According to PBE, tetragonal CuInO2 (space group P4mm, tetragonal) (at 1.5 GPa) has a lattice constant a of 3.974 Å, a lattice constant c of 3.187 Å, a density of 6.942 g/cm³, a mean distance to the nearest neighbour of 2.070 Å, a shortest distance from Cu to its first shell of neighbours of 1.999 Å and a longest distance from Cu to its first shell of neighbours of 1.999 Å.
According to PBE+D3(BJ)+U, 6H-ZnS (space group P63mc) (-1.5% biaxial strain in the (0001) plane) has a hole mass (harmonic mean over directions) of 0.464 m_e. When unstrained ZnS (phase not stated) is measured, the hole mass is 0.58 m_e (300 K, zincblende and wurtzite not distinguished).
At the PBE+D2 level, hexagonal SiGe (space group P63/mmc, hexagonal) (remark: doubtful: it includes the strain energy of another functional's geometry) shows an energy relative to the Cm structure of 290.6 meV/atom.
At the PET-MAD-S 1.6 (machine-learned potential) level, Al2NP (space group R3m) shows a volume of 14.9 Å³ per atom.
At the PET-OMat-S (machine-learned potential) level, orthorhombic Hf2CoRu3Si4 (space group C222, orthorhombic) shows a bulk modulus of 192 GPa.
At the PBE level, cubic TaAu7 (space group Im-3m, cubic) shows a density of states within about 0.2 eV of the Fermi level of 1.462 states/eV per atom.
At the PET-OMat-S+D3(BJ) (machine-learned potential) level, pyrite-type MgTe2 (space group Pa-3) (+1.5% biaxial strain in the (111) plane) shows a volume of 28.9 Å³ per atom. In experiments on unstrained MgTe2 (Pa-3), the volume is 28.89 Å³/atom (diffraction).
At the HSEsol level, Cu2CdSnO4 (space group C2/m) (-1.5% biaxial strain in the (001) plane) shows a calculated band gap of 1.50 eV.
According to PBE+U, Eu3In4Si6 (space group P-3m1) has a formation energy of -0.19 eV per atom.
According to r²SCAN+rVV10, rhombohedral SnSb2Te4 (space group R-3m, rhombohedral) has a calculated band gap of 0.22 eV.
According to HSE06@PBE, α-Al2O3 (space group R-3c) (at 7.5 GPa) has a calculated band gap of 8.35 eV. Experimentally, Al2O3 (α, R-3c) at ambient pressure has a band gap of 8.8 eV (300 K).
According to r2SCAN, rhombohedral NaAg4Sb2 (space group R-3m, rhombohedral) has a volume of 22.9 Å³ per atom.
According to LDA, wurtzite InN (remark: doubtful) has a shear modulus (Hill average) of 55.36 GPa, a Young's modulus (Hill average) of 147.3 GPa, an elastic constant C11 of 224.9 GPa, an elastic constant C12 of 115.9 GPa, an elastic constant C13 of 94.58 GPa and an elastic constant C33 of 239.6 GPa. Experimentally, it has a C12 of 104 GPa (wurtzite, 300 K). Experimentally, InN (P63mc) has a C11 of 225 GPa (film, grazing-incidence inelastic x-ray scattering), a C13 of 108 GPa (film, grazing-incidence inelastic x-ray scattering) and a C33 of 265 GPa (film, grazing-incidence inelastic x-ray scattering).
At the PBEsol level, Fe3GaB (space group Pm-3m) (on the lattice of Fe3GaN) shows a mean distance to the nearest neighbour of 2.021 Å and a mean distance from the B site to its 6 nearest neighbours of 1.866 Å.
At the rSCAN level, TaP (space group I41md) (-2.4% uniaxial strain along [100]) shows an energy relative to the unstrained cell of 8.194 meV/atom and a uniaxial stress, positive in tension of -6.903 GPa.
At the PBE+D3(BJ) level, hexagonal InBNAs (space group P-6m2, hexagonal) shows a formation energy of 0.50 eV per atom.
At the PBE0@PBE level, monoclinic Ga3Se2S (space group Cm, monoclinic) shows a calculated smallest direct gap of 2.483 eV.
According to PBE+rVV10L, alpha-Ti (space group P63/mmc, hexagonal) has a density of states within about 0.2 eV of the Fermi level of 1.089 states/eV per atom and an energy relative to the bcc structure of -108.0 meV/atom.
According to PET-OMat-S (machine-learned potential), rhombohedral Ge3Si (space group R3m, rhombohedral) (-2.25% biaxial strain in the (0001) plane) (remark: without LO-TO splitting) has a highest zone-center phonon frequency of 399 cm⁻¹.
At the r2SCAN level, hexagonal TaWAl (space group P-6m2, hexagonal) shows a density of states at the Fermi level of 0.536 states/eV per atom and a mean Fermi velocity of 5.026 10⁵ m/s.
At the PBEsol level, CaTi2Pb2 (space group P4/nmm) (at 2 GPa) shows a volume of 24.4 Å³ per atom.
At the PBEsol level, a sheet of PbCl2 shows an ionization potential of 7.26 eV.
At the PBEsol level, SnGeO4 (space group Cmmm) (+1.2% uniaxial strain along [010]) shows a volume of 10.9 Å³ per atom.
At the r2SCAN level, B2 AuCd (space group Pm-3m, cubic) shows a volume of 19.0 Å³ per atom. As measured, it has a volume of 18.30 Å³/atom (diffraction).
According to PET-OMAD-S (machine-learned potential), monoclinic In2GaAlN4 (space group Cm, monoclinic) (+2.25% uniaxial strain along [100]) has an energy relative to the unstrained cell of 3.976 meV/atom and a uniaxial stress, positive in tension of 4.350 GPa.
According to r²SCAN+rVV10, hexagonal Th2PdAu3 (space group P-6m2, hexagonal) has a density of states within about 0.2 eV of the Fermi level of 0.704 states/eV per atom.
At the HSE06 level, orthorhombic SnSiO4 (space group Cmmm, orthorhombic) (+0.5% biaxial strain in the (010) plane) shows a calculated band gap of 3.55 eV.
According to HSE06, a sheet of Sn4Se4TeS3 has a calculated smallest direct gap of 1.396 eV.
At the PBE level, Rb2Mg2SbBi (space group P4mm) (-2% uniaxial strain along [001]) shows a volume of 35.5 Å³ per atom.
At the PBEsol level, cubic C (space group Fd-3m, cubic) (at 2 GPa) shows a lattice constant a of 3.553 Å, a density of 3.556 g/cm³, a mean distance to the nearest neighbour of 1.539 Å, a shortest distance from C to its first shell of neighbours of 1.539 Å, a longest distance from C to its first shell of neighbours of 1.539 Å and a change in volume of -0.441 %. In the lab, C (diamond, Fd-3m) at ambient pressure shows a = 3.567 Å (natural diamond) and a density of 3.51 g/cm³ (type IIa).
At the PBE+D3(BJ) level, ZnSnO2 (space group Pmm2) (at 2 GPa) shows a volume of 15.3 Å³ per atom.
At the SevenNet-0 (machine-learned potential) level, tetragonal InTe (+4.5% shear strain between [001] and [100]) shows an energy relative to the unstrained cell of 0.370 meV/atom and a shear stress of 0.136 GPa.